According to r²SCAN, WNbC2 in P-6m2 has a ρ(300 K) of 31.3 μΩ cm.
In the lab, Lu (hexagonal, P63/mmc) at ambient pressure shows a resistivity of 58.2 μΩ cm (290 to 300 K). According to PBEsol, Lu in P6_3/mmc (under an applied pressure of 8 GPa) has a ρ(300 K) of 38.6 μΩ cm.
According to PBEsol, WMoAgAl5 in P4/mmm (on the lattice of WMoCuAl5) has a ρ(300 K) of 28.9 μΩ cm.
At the PBEsol level, L11 PtCu shows a ρ(300 K) of 3.2 μΩ cm.
In the lab, unstrained ZrB2 (AlB2 type, P6/mmm) shows a resistivity of 9.2 μΩ cm (293 K). According to r²SCAN, AlB2-type ZrB2 (-2.4% (11-20) biaxial strain, out-of-plane dimension fixed) has a ρ(300 K) of 4.4 μΩ cm.
According to r²SCAN, CsCl-type RuSi in Pm-3m has a ρ(300 K) of 4.7 μΩ cm.
At the PBEsol level, breithauptite (NiSb) in P6_3/mmc shows a ρ(300 K) of 8.8 μΩ cm.
When V2AlC (P63/mmc) is measured, the resistivity is 80 μΩ cm (polycrystal, 295 K, four-probe). According to r²SCAN, V2AlC MAX phase has a ρ(300 K) of 19.5 μΩ cm.
According to PBEsol, TaMo2CN2 in P-6m2 has a ρ(300 K) of 14.8 μΩ cm.
At the r²SCAN level, HfNbC2 in P4/mmm (1/1 superlattice) shows a ρ(300 K) of 23.1 μΩ cm.
Measurements on K (bcc, Im-3m) find a resistivity of 7 μΩ cm. According to r²SCAN, fcc K has a ρ(300 K) of 3.2 μΩ cm.
According to PBEsol, LiAgGe in P63/mmc has a ρ(300 K) of 21.4 μΩ cm.
According to PBEsol, TaVMoC2 in R3m has a ρ(300 K) of 31.4 μΩ cm.
According to PBEsol, TaVN in P4/nmm has a ρ(300 K) of 15.7 μΩ cm.
Experiment gives LaSe (Fm-3m) a resistivity of 54.1 μΩ cm. At the PBEsol level, B1 LaSe shows a ρ(300 K) of 18.4 μΩ cm.
According to PBEsol, NiPtCu2 in I4/mmm has a ρ(300 K) of 6.8 μΩ cm.
In experiments on Cu (Fm-3m), the resistivity is 1.7 μΩ cm (fcc, 298 K). According to r²SCAN, Cu has a ρ(300 K) of 1.7 μΩ cm.
At the PBEsol level, B2 MgSc in Pm-3m shows a ρ(300 K) of 26.5 μΩ cm.
At the PBEsol level, LiCd in Fd-3m (with the lattice vectors of LiAl) shows a ρ(300 K) of 5.9 μΩ cm.
Experimentally, MgAg (Pm-3m) at ambient pressure has a resistivity of 4.873 μΩ cm. At the PBEsol level, B2 MgAg in Pm-3m (under an applied pressure of 10 GPa) shows a ρ(300 K) of 2.8 μΩ cm.
At the PBEsol level, ordered W0.25Mo0.75 in P4/mmm shows a ρ(300 K) of 6.2 μΩ cm.
At the PBEsol level, ZrMoC2 in P-6m2 shows a ρ(300 K) of 29.0 μΩ cm.
When unstrained VB2 (AlB2 type, P6/mmm) is measured, the resistivity is 16 μΩ cm (293 K). At the PBEsol level, hexagonal VB2 (+1.5% uniaxial deformation along [11-20]) shows a ρ(300 K) of 7.8 μΩ cm.
According to PBEsol, IrCu in Pmmn has a ρ(300 K) of 17.2 μΩ cm.
According to PBEsol, Ti2VC3 in I4/mmm has a ρ(300 K) of 29.7 μΩ cm.
According to r²SCAN, fluorite-type PtAl2 has a ρ(300 K) of 6.9 μΩ cm.
In experiments on unstrained TiN (rock-salt, Fm-3m), the resistivity is 25 μΩ cm. According to r²SCAN, TiN (+2.4% uniaxial deformation along [001]) has a ρ(300 K) of 19.2 μΩ cm.
At the PBEsol level, CaSn in Cmcm shows a ρ(300 K) of 41.0 μΩ cm.
According to PBEsol, TaTiMo in P3m1 has a ρ(300 K) of 26.4 μΩ cm.
According to PBEsol, Nb3Ru2Al in P4/mmm has a ρ(300 K) of 41.9 μΩ cm.
At the r²SCAN level, Mo2AsB in P-6m2 (with the lattice vectors of Mo2AsP) shows a ρ(300 K) of 45.2 μΩ cm.
Measurements on unstrained Y2C (R-3m) find a resistivity of 217 μΩ cm (polycrystal, 300 K). At the PBEsol level, Y2C in R-3m (+1.5% uniaxial deformation along [0001]) shows a ρ(300 K) of 46.0 μΩ cm.